As measured, Ir (Fm-3m) has a volume of 14.15 Å³/atom (diffraction).
Q: What does DFT-r2SCAN give for Ir (Cm, no. 8) (nonmagnetic calculation)?
A: The volume per atom is 15.4 Å^3/atom.

Experimentally, LiPt (P-6m2) has a volume of 13.62 Å³/atom (diffraction).
Q: What does DFT-PBEsol give for LiPt (P-6m2, no. 187)?
A: The volume per atom is 13.5 Å^3/atom.

Task: estimate the DFT-r2SCAN result for Rh2WO6 (I4/m, no. 87).
Answer: volume per atom 13.4 Å^3/atom

Task: estimate the DFT-r2SCAN result for Ni9Zn2Ga4Al3 (P31m, no. 157).
Answer: volume per atom 11.8 Å^3/atom

Q: What does DFT-r2SCAN give for NaCa3GaSb2Te2 (P21/c)?
A: The volume per atom is 30.4 Å^3/atom.

Q: What does DFT-r2SCAN give for TaNbSnC (R-3m)?
A: The volume per atom is 15.9 Å^3/atom.

Q: What does r²SCAN+rVV10 give for NaLi5Au3Sn3 (P3m1, no. 156)?
A: The volume per atom is 17.6 Å^3/atom.

Q: What does DFT-r2SCAN give for Ba3GeO (R-3, no. 148)?
A: The volume per atom is 33.9 Å^3/atom.